First-principles data

formula, symmetry, lab value, functional, cell volume per atom [A^3/atom]
2H-silver, -, volume 17.81 Å³/atom (diffraction), EAM (force field), 17.1
ZrTiO4 (zirconium titanate), No. 12, -, rigid-ion Morse (force field), 12.8
cubic cadmium selenide, No. 216, CdSe (P63mc): volume 28.05 Å³/atom (diffraction), bond-order (force field), 27.6
Ga2AlAs3, No. 44, -, PET-OMAD-S (machine-learned potential), 22.8
Al2B2N2SbAs, Pmm2, -, PET-MAD-S 1.6+D3(BJ) (machine-learned potential), 17.1
BaSrTi2O6, Fm-3m, -, r2SCAN, 12.3
κ-Fe3AlC, Pm-3m, -, SevenNet-l3i5 (machine-learned potential), 10.6
In2GaAlSbAs3, No. 8, -, PBE, 28.1